DFT (LDA) run on IrPdSi2 in Pmn21, No. 31, (100) surface plane, 7.0 Å thick layer finished: EA = 4.8 eV
DFT-PBEsol run on LiGaO2 in P41212, (001) surface, 4.8 Å film finished: EA = 3.5 eV
PBEsol+D3(BJ) run on ordered InSe0.5S0.5 in P3m1, No. 156, 2D form, 1L (remark: doubtful) finished: EA = 4.7 eV
DFT-PBEsol run on PbBr2, Sb substituting for Pb in a sheet, 25% Sb finished: EA = 4.9 eV
PBE+D3(BJ) run on Bi2InSbTe3Se3, sheet finished: EA = 4.7 eV
HSE06@PBE run on BaSr2O3 in P-3m1, (10-10) surface, 9.6 Å film finished: EA = 2.0 eV
DFT-HSE06 run on PtS in P42/mmc, (101) surface, 18.1 Å film finished: EA = 4.7 eV
DFT-HSE06 run on BiSbTe3 in P2/m, No. 10, 2D form, 2-layer stack finished: EA = 4.3 eV
optB88-vdW run on half-Heusler TiPtGe in F-43m, No. 216, (110) surface plane, 10.5 Å thick layer finished: EA = 4.4 eV
DFT-PBE run on B6N3As2P in P31m, No. 157, (10-10) surface plane, 13.4 Å thick layer finished: EA = 3.9 eV
DFT-PBEsol run on NaCl-type SnSe, (110) surface plane, 12.6 Å thick layer finished: EA = 4.1 eV [measured: SnSe (orthorhombic (GeS-type, Pnma)): electron affinity 4.03 eV ((100) face, photoemission plus optical absorption)]
PBE+D3(BJ) run on RbLaO2 in R-3m, No. 166, (11-20) surface plane, 7.5 Å thick layer finished: EA = 1.1 eV